CoNiSi4 (space group P4/mmm, #123), (101) face, 9.3 Å thick film
functional: GGA-PBE
work function φ: 5.0 eV

Al4P2AsSb (space group Cm, #8), (010) face, 10.1 Å thick film
functional: HSE06@PBE
EA: 4.3 eV

Cs2PdC2 (space group P-3m1, #164), (11-20) face, 5.7 Å thick film
functional: GGA-PBE
surface energy σ: 0.1 J m-2

InAl3P4 (space group I-42m)
functional: GGA-PBEsol
average volume per atom: 22 Å³/atom

InGaAsSb (space group R3m), Ge substituting for Sb, 1 in 7
functional: PET-OMat-S (machine-learned potential)
ΔE_sub: 0.4 eV

CdPb2Br6, two-dimensional (2D) nanosheet
functional: r²SCAN
E_vac − E_VBM: 7.2 eV

AgCd (space group P-6m2, #187)
functional: GGA-PBEsol
average volume per atom: 18 Å³/atom
measured: AgCd (Pm-3m): volume 18.46 Å³/atom (diffraction)

SnGeSSe (space group R3m, #160), (11-20) face, 6.0 Å thick film
functional: HSE06@PBE
theoretical min. direct gap: 1.728 eV

PdNi (space group P-3m1, #164), (10-10) face, 4.6 Å thick film
functional: LDA
remark: doubtful: it includes the strain energy of another functional's geometry
surface energy σ: 2.2 J m-2

CdZn3O4 (space group P3m1, #156)
functional: LAK
theoretical largest energy gap near the Fermi level: 0.729 eV
theoretical highest occupied to lowest unoccupied eigenvalue gap: 0.729 eV
measured: CdZn3O4 (alloy, P63mc): band gap 2.46 eV (film, near-band-edge luminescence)

ZrO2 (space group Pca21, #29)
functional: GGA-PBEsol
unit-cell edge length a: 5.257 Å
cell length b: 5.050 Å
c-axis length: 5.070 Å
measured: a = 5.26, b = 5.068, c = 5.077 Å (diffraction, on the paper's own axes)

NaCrO2 (space group C2/m), neutral Na vacancy, 32-atom cell
functional: GGA-PBEsol
remark: doubtful
net spin magnetization integrated over the cell: 0.048 μB
maximum atom-resolved spin moment: 2.211 μB

PtPdTe4 (space group P21/c), (001) surface, 9.9 Å film
functional: GGA-PBE
theoretical Eg: 0.0 eV

MgCd2ZnO4 (space group Pm), neutral Cd vacancy (site 2 of 2), 32-atom cell, from the pure elements
functional: GGA-PBEsol
energy of formation: 4.5 eV

Bi2O2Se (space group I4/mmm, #139), (100) face, 7.7 Å thick film
functional: LDA
surface energy σ: 0.7 J m-2

MoPt2 (space group Immm, #71), (001) face, 4.2 Å thick film
functional: GGA-PBE
work function φ: 5.6 eV

TiMo3N2 (space group Imm2, #44), (010) face, 4.2 Å thick film
functional: GGA-PBEsol
surface energy σ: 2.1 J m-2

β-Ga2O3 (space group C2/m), (100) surface, 17.9 Å film
functional: PW91
E_vac − E_VBM: 7.1 eV

Sn4GeC3 (space group P-43m)
functional: PW91
theoretical Eg: 0.0 eV

C15 YNi2
functional: vdW-DF-C09
average volume per atom: 14 Å³/atom
measured: volume 15.43 Å³/atom (diffraction)

NbPO5 (space group P4/nmm, #129), (100) face, 16.1 Å thick film
functional: GGA-PBEsol
EA: 5.3 eV

HfZrTiN3 (space group P3m1), C substituting for N (next to 3 Ti and 3 Zr), 1 in 12
functional: PET-MAD-S 1.6 (machine-learned potential)
ΔE_sub: 1.3 eV

MoGeSi (space group Cmmm, #65)
functional: MACE-MPA-0 (machine-learned potential)
formation enthalpy: -0.3 eV atom⁻¹

TiVO4 (space group I-4m2, #119), (100) face, 5.7 Å thick film
functional: GGA-PBEsol
work function φ: 4.7 eV

K2MgZnF6 (space group Fm-3m, #225), neutral Mg_K, 30-atom supercell
functional: GGA-PBE
mean radial displacement of the defect's first coordination shell (positive outward): 0.001 Å
largest displacement magnitude among host-lattice atoms: 0.346 Å

WCrO6 (space group Pmma, #51)
functional: GGA-PBEsol
formation enthalpy: -1.8 eV atom⁻¹

Ta5VC6 (space group C2/m, #12)
functional: GGA-PBE
D(E) averaged from about 0.4 eV below to about 0.4 eV above EF: 0.338 states/eV per atom

Ge7Si (space group R3), neutral Si vacancy, 32-atom cell
functional: LDA
mean radial displacement of the defect's first coordination shell (positive outward): -0.382 Å
largest displacement magnitude among host-lattice atoms: 1.122 Å

TaW3 (space group Cmmm, #65), (010) face, 6.8 Å thick film
functional: rev-vdW-DF2
D(E) averaged from about 0.2 eV below to about 0.2 eV above EF: 0.862 states/eV per atom

W2Mo2SSe7 (space group P3m1, #156), vanadium dopant on a W site (site 2 of 2), sublattice concentration 1/6
functional: SevenNet-l3i5 (machine-learned potential)
remark: doubtful: it includes the strain energy of another functional's geometry
ΔE_sub: -0.5 eV

Hf2Zr2CN3 (space group R3m, #160), (11-20) face, 6.4 Å thick film
functional: r²SCAN
remark: doubtful
D(E) averaged from about 0.2 eV below to about 0.2 eV above EF: 0.445 states/eV per atom

TiMo3CN3 (space group P3m1), P substituting for C, 1 in 4
functional: GGA-PBE
remark: doubtful: it includes the strain energy of another functional's geometry
ΔE_sub: 1.0 eV